First-principles data

| formula | space group | system | theory | remark | result | observed |
|---|---|---|---|---|---|---|
| Cd3S2Te | P-3m1 | - | DFT (LDA) | - | density of states within about 0.2 eV of the Fermi energy 0.190 states/eV per atom | - |
| MoRu3 | P63/mmc | - | DFT (PBEsol) | - | density of states within about 0.2 eV of the Fermi energy 0.912 states/eV per atom | - |
| CaCu5-type Co₅La | P6/mmm | -0.75% biaxial strain parallel to (0001) | DFT (PBE) | - | density of states within about 0.2 eV of the Fermi energy 1.647 states/eV per atom; near-E_F spin polarization -80.93 %; max. atomic spin moment m_s 1.483 Bohr magnetons; E(ε) − E(0) 0.778 meV/atom; half-trace of the in-plane stress tensor (compression negative) -1.220 GPa | unstrained Co5La (P6/mmm): ordered moment 1.76 μB (for Co, 293 K, time-of-flight neutron powder diffraction) |
| VCu₂MgO₄ | P6̄m2 | -1.5% biaxial strain parallel to (0001) | DFT (r2SCAN) | doubtful | density of states within about 0.2 eV of the Fermi energy 0.160 states/eV per atom | - |
| YB₆ | Pm3̄m | - | DFT (PBEsol) | - | density of states within about 0.2 eV of the Fermi energy 0.123 states/eV per atom | - |
| AgNiAsCl | R3m | on the lattice of AgNiPCl | DFT (LDA) | - | density of states within about 0.2 eV of the Fermi energy 0.562 states/eV per atom; Fermi-surface average of v_F 3.311 10⁵ m/s | - |
| SnSi7 | P3m1 | +1% biaxial strain in the (0001) plane | DFT (PBEsol) | - | density of states within about 0.2 eV of the Fermi energy 0.095 states/eV per atom; E(ε) − E(0) 2.683 meV/atom; half-trace of the in-plane stress tensor (compression negative) 1.933 GPa | - |
| NiPtCoFe | Pmmm | uniaxial strain ∥ [010]: +2% | DFT (LDA) | - | density of states within about 0.2 eV of the Fermi energy 0.741 states/eV per atom; Fermi-surface average of v_F 3.424 10⁵ m/s; near-E_F spin polarization -34.69 %; max. atomic spin moment m_s 2.822 Bohr magnetons; E(ε) − E(0) 2.343 meV/atom; uniaxial stress (tension positive) 3.557 GPa | - |
| GaCuTe₂ | R3̄m | - | DFT (PBEsol) | - | density of states within about 0.2 eV of the Fermi energy 0.576 states/eV per atom; Fermi-surface average of v_F 7.448 10⁵ m/s | - |
| Nb₂HfCN₂ | P3m1 | +2% biaxial strain parallel to (112̄0) | DFT (PBEsol) | - | density of states within about 0.2 eV of the Fermi energy 0.426 states/eV per atom; E(ε) − E(0) 14.66 meV/atom; half-trace of the in-plane stress tensor (compression negative) 10.40 GPa | - |
| IrRe₃ | I4/mmm | -1% biaxial strain parallel to (001) | MS2 | - | density of states within about 0.2 eV of the Fermi energy 0.720 states/eV per atom; Fermi-surface average of v_F 5.810 10⁵ m/s | - |
| Ni₂SrGe₂ | I4/mmm | P = 6 GPa | AM05 | - | density of states within about 0.2 eV of the Fermi energy 0.655 states/eV per atom | - |